Zn(Al) (5-fold site) in rhombohedral aluminum oxide (Al2O3) (R3m, no. 160) (1 of 14 replaced) was studied in r2SCAN, where its maximum site-projected spin moment equals 0.201 Bohr magnetons.

Within PBEsol, the (001) surface of cubic Na3SbSe4 (11.1 Å thick film) is found to have an electron affinity χ of 4.49 eV.

Within PBE, AuCu3Sn4 (C2/m) (remark: without LO-TO splitting) is found to have a top zone-centre optical mode of 205 1/cm.

monoclinic MoS3Se3W2 (Cm, no. 8) was studied in optB88-vdW (remark: doubtful: it includes the strain energy of another functional's geometry), where its ΔE_f equals -0.78 eV atom⁻¹.

Se(P) in tetragonal Al4As2PSb (P-42m, no. 111) (1 of 8 replaced) was studied in r2SCAN, where its energy of substitution equals 0.54 eV.

tetragonal potassium sodium magnesium fluoride (KNaMg2F6) (P4/mmm, no. 123) was studied in HSE06, where its calculated width of the largest electronic gap close to E_F equals 8.895 eV and its calculated occupied-unoccupied gap equals 8.895 eV.

Within HSEsol, the (100) surface of tetragonal Co2La2O3Se2 (I4/mmm, no. 139) (6.0 Å thick film) (remark: not the ground state) is found to have a maximum site-projected spin moment of 2.320 Bohr magnetons.

A two-dimensional crystal of HfSTe was studied in PBEsol, where its E_vac − E_F equals 4.98 eV.

The (10-10) surface of hcp Tc (P63/mmc) (14.1 Å film) was studied in r2SCAN+rVV10 (remark: doubtful: it includes the strain energy of another functional's geometry), where its surface energy equals 3.07 J m⁻².

Within r2SCAN, the (100) surface of La2Rh2Cd (P4/mbm) (11.4 Å film) is found to have a calculated energy gap of 0.00 eV.

The (11-20) surface of trigonal C2SiZr (P3m1, no. 156) (6.6 Å thick film) was studied in PBEsol, where its avg. NN distance r_NN equals 1.940 Å, its slab thickness between the outermost nuclei equals 4.989 Å and its smallest interatomic separation equals 1.776 Å.

The (100) surface of beta-Ga2O3 (6.1 Å thick film) was studied in PBE, where its electron affinity χ equals 4.98 eV. Measurements on the (100) surface of Ga2O3 (C2/m) find an electron affinity of 4 eV (single crystal, (100) face, photoemission spectroscopy).

monoclinic As8MoNbTaW (Cm, no. 8) was studied in SCAN (remark: doubtful: it includes the strain energy of another functional's geometry), where its mixing enthalpy with respect to Cm TaNbW2As8 and Cm TaNbMo2As8 equals -0.824 meV per atom.

Neutral v(Cu) in trigonal scandium copper indium oxide (ScCu2InO4) (P-3m1, no. 164) (periodic cell with 32 atoms) was studied in HSEsol, where its calculated width of the largest electronic gap close to E_F equals 1.736 eV and its calculated occupied-unoccupied gap equals 0.000 eV.

Within PET-MAD-S 1.6 (machine-learned potential), the (11-20) surface of InGaPSb (R3m) (6.4 Å film) is found to have a surface energy of 0.44 J m⁻².

Cl(S) (next to 3 Sb) in a sheet of Bi2S3Sb2Te3 (1 of 6 replaced) was studied in PBEsol, where its cell parameter a equals 4.216 Å, its b-axis lattice constant equals 7.092 Å, its thickness d from the bottommost to the topmost atom equals 7.118 Å, its ⟨d⟩ from the doped site to its 3 NNs equals 2.895 Å and its relative variation of the area per atom equals 2.434 %.

Within revPBE+D3(BJ), monoclinic AlAsGaInSb2 (C2, no. 5) (remark: doubtful: it includes the strain energy of another functional's geometry) is found to have a ΔE_f of -0.07 eV atom⁻¹.

Within vdW-DF, the (110) surface of rock-salt NTi (Fm-3m, no. 225) (8.9 Å thick film) is found to have an electronic density of states near the Fermi level (within about 0.2 eV) of 0.398 states/eV per atom.

Within HSE06, the (110) surface of chalcopyrite CuInS2 (3.9 Å thick film) is found to have a calculated energy gap of 2.30 eV. Measurements on bulk CuInS2 (chalcopyrite, I-42d) find a band gap of 1.55 eV (single crystal, optical absorption).

Within LDA, neutral Se(S) (site 3 of 5) in trigonal Mo3NbS5Se3 (P3m1, no. 156) (periodic cell with 36 atoms) is found to have an electronic density of states near the Fermi level (within about 0.4 eV) of 0.199 states/eV per atom.

diamond-cubic Ge (Fd-3m, no. 227) was studied in LDA, where its volume equals 21.9 A^3/atom. Experiment gives Ge (Fd-3m) a volume of 22.63 Å³/atom (diffraction).

Within PBE0@PBE, monoclinic AsB2GaN2 (Cm, no. 8) is found to have a calculated energy gap of 1.65 eV.

rhombohedral gallium aluminum oxide (GaAlO3) (R3, no. 146) was studied in HSE06@PBE, where its calculated energy gap equals 5.71 eV. As measured, GaAlO3 (alloy, R-3c) has a band gap of 6.45 eV (film, XPS energy-loss onset).

hexagonal HfO9PbSi3 (P-6c2, no. 188) was studied in HSE06@PBE, where its calculated energy gap equals 5.05 eV.

N(O) (next to 2 Zr) in orthorhombic lead zirconium titanium oxide (Pb2ZrTiO6) (Pmm2, no. 25) (8.33% N substitution) was studied in PBE, where its cell parameter a equals 4.112 Å, its b-axis lattice constant equals 8.000 Å and its ⟨d⟩ from the doped site to its 2 NNs equals 2.139 Å.

A (10-10) surface slab of cadmium oxide (CdO) (~12 Å thick) was studied in LDA, where its electron affinity χ equals 5.72 eV.

N substituting for B in AlB2-type YB2 (P6/mmm) (under -1% of biaxial strain in the (0001) plane, 1 in 16) was studied in LDA (remark: doubtful: it includes the strain energy of another functional's geometry), where its energy of substitution equals -0.41 eV.

Within PBEsol, the (10-10) surface of 4H-ZnSe (P63mc) (3.5 Å film) is found to have a surface energy of 0.33 J m⁻². As measured, ZnSe (F-43m) has a surface energy of 0.6 J/m² ((110) face, fracture energy, fracture experiments).

Within PBEsol, a two-dimensional crystal of PbSSeSn is found to have an avg. NN distance r_NN of 2.676 Å, a thickness d from the bottommost to the topmost atom of 2.816 Å, a cell parameter a of 5.977 Å, a b-axis lattice constant of 5.977 Å, an average distance between Sn and its 3 nearest neighbours of 2.743 Å and an average distance between Pb and its 3 nearest neighbours of 2.870 Å.

The (0001) surface of trigonal FeCo2 intermetallic (P-3m1, no. 164) (12.3 Å thick film) was studied in optB88-vdW, where its total magnetic moment per atom equals 1.95 μ_B/atom.

Within SCAN, monoclinic Cd2SSe3Sn2 (Pm, no. 6) is found to have an electronic density of states near the Fermi level (within about 0.4 eV) of 0.103 states/eV per atom.

Within rigid-ion Morse (force field), the (110) surface of SiO2 (I-4) (18.8 Å film) (remark: doubtful) is found to have a surface energy of 1.78 J m⁻². In the lab, SiO2 (phase not stated) shows a mean surface energy of 0.3 J/m².